Calculated properties

At the r2SCAN+D3(BJ) level, tetragonal BrH₄P (P4/nmm) (+4.5% shear strain between [100] and [001]) (remark: without LO-TO splitting) shows a highest optical phonon frequency at Γ of 2482 cm⁻¹.
According to r2SCAN+D3(BJ), monoclinic Ga₂SSe₂ (Cm) (remark: without LO-TO splitting) has a highest optical phonon frequency at Γ of 355 cm⁻¹.
According to LDA, tetragonal Co₂CuNb (P4/mmm) (remark: without LO-TO splitting) has a highest optical phonon frequency at Γ of 286 cm⁻¹.
At the PET-MAD-S 1.6 (machine-learned potential) level, tetragonal AlB₄N₅ (I4̄m2) (remark: without LO-TO splitting) shows a highest optical phonon frequency at Γ of 1194 cm⁻¹.
At the LDA level, TlBiTe2 (R3m) (remark: without LO-TO splitting) shows a highest optical phonon frequency at Γ of 118 cm⁻¹.
At the PBEsol level, cubic InMgRh₂ (Fm3̄m) (remark: without LO-TO splitting) shows a highest optical phonon frequency at Γ of 287 cm⁻¹.
According to SevenNet-l3i5 (machine-learned potential), Pb2Sn2HgTe5 (Cm) (remark: without LO-TO splitting) has a highest optical phonon frequency at Γ of 147 cm⁻¹.
At the r2SCAN level, rhombohedral Cl₆HgNa₂Pb (R3) (-1.5% uniaxial strain along [1-100]) (remark: without LO-TO splitting) shows a highest optical phonon frequency at Γ of 240 cm⁻¹.
At the rVV10 level, trigonal ordered Sn₀.₆Ge₀.₄S₂ (P3̄m1) (-2.4% biaxial strain in the (0001) plane) (remark: without LO-TO splitting) shows a highest optical phonon frequency at Γ of 364 cm⁻¹.
According to PBEsol, hexagonal AsLaRh (P6₃/mmc) (remark: without LO-TO splitting) has a highest optical phonon frequency at Γ of 236 cm⁻¹.
According to PBEsol, trigonal CMoW (P3̄m1) (remark: without LO-TO splitting) has a highest optical phonon frequency at Γ of 639 cm⁻¹.
According to MACE-MPA-0 (machine-learned potential), Cs2HOCl (P21/m) (remark: without LO-TO splitting) has a highest optical phonon frequency at Γ of 3668 cm⁻¹.
According to r2SCAN, trigonal AsBIn₂N₂ (P3m1) (remark: without LO-TO splitting) has a highest optical phonon frequency at Γ of 1142 cm⁻¹.
According to PBEsol, RbHgInBr6 (P312) (remark: without LO-TO splitting) has a highest optical phonon frequency at Γ of 181 cm⁻¹.
At the r2SCAN level, A15 IrV₃ (Pm3̄n) (-1.5% uniaxial strain along [001]) (remark: without LO-TO splitting) shows a highest optical phonon frequency at Γ of 353 cm⁻¹.
According to HSE06, rhombohedral MgSe₂Te₃Zn₄ (R3m) (remark: without LO-TO splitting) has a highest optical phonon frequency at Γ of 279 cm⁻¹.
According to PET-OMAD-S (machine-learned potential), Ag2CdSiS4 (Pmn21) (+3.6% shear strain between [010] and [100]) (remark: without LO-TO splitting) has a highest optical phonon frequency at Γ of 511 cm⁻¹.
At the PBEsol level, monoclinic AgBaP₃Si₂ (P2₁/m) (remark: without LO-TO splitting) shows a highest optical phonon frequency at Γ of 495 cm⁻¹.
At the PBEsol level, orthorhombic Ir₃Ru₃W₂ (Amm2) (remark: without LO-TO splitting) shows a highest optical phonon frequency at Γ of 252 cm⁻¹.
At the HSE06 level, trigonal CSi (P3m1) (remark: without LO-TO splitting) shows a highest optical phonon frequency at Γ of 958 cm⁻¹. As measured, CSi (3C (zinc blende), F-43m) has a highest zone-centre phonon of 797.5 cm⁻¹ (292 K, FTIR reflectance).
According to HSE06+D3(BJ), FeNO2F6 (Cmmm) (at 6 GPa) (remark: without LO-TO splitting) has a highest optical phonon frequency at Γ of 2539 cm⁻¹.
According to PBEsol, Cs2TeO3 (P321) (remark: without LO-TO splitting) has a highest optical phonon frequency at Γ of 740 cm⁻¹.
At the r2SCAN level, HfMnRuRh (F-43m) (remark: without LO-TO splitting) shows a highest optical phonon frequency at Γ of 209 cm⁻¹.
At the PBEsol level, KRbSe (F-43m) (remark: without LO-TO splitting) shows a highest optical phonon frequency at Γ of 111 cm⁻¹.
According to SevenNet-l3i5 (machine-learned potential), triclinic AsS₃ScSe (P1) (remark: without LO-TO splitting) has a highest optical phonon frequency at Γ of 398 cm⁻¹.
At the PET-OMAD-S (machine-learned potential) level, BeAg2GeTe4 (I-42m) (remark: without LO-TO splitting) shows a highest optical phonon frequency at Γ of 448 cm⁻¹.
At the PET-OMat-S (machine-learned potential) level, hexagonal InPt₅ (P6̄2m) (+0.8% biaxial strain in the (0001) plane) (remark: without LO-TO splitting) shows a highest optical phonon frequency at Γ of 177 cm⁻¹.
According to MACE-MPA-0 (machine-learned potential), monoclinic Ag₂Ga₂SSeTe₂ (C2) (+0.5% biaxial strain in the (001) plane) (remark: without LO-TO splitting) has a highest optical phonon frequency at Γ of 278 cm⁻¹.
According to PBEsol, hexagonal AuSbSr (P6̄m2) (remark: without LO-TO splitting) has a highest optical phonon frequency at Γ of 158 cm⁻¹.
At the WC level, tetragonal MgRh₂W (P4/mmm) (remark: without LO-TO splitting) shows a highest optical phonon frequency at Γ of 294 cm⁻¹.
At the HSE12s level, cubic AgCa₂Ga (Fm3̄m) (remark: without LO-TO splitting) shows a highest optical phonon frequency at Γ of 190 cm⁻¹.
According to rev-vdW-DF2, tetragonal BiIn (P4/nmm) (+2.4% biaxial strain in the (001) plane) (remark: without LO-TO splitting) has a highest optical phonon frequency at Γ of 104 cm⁻¹.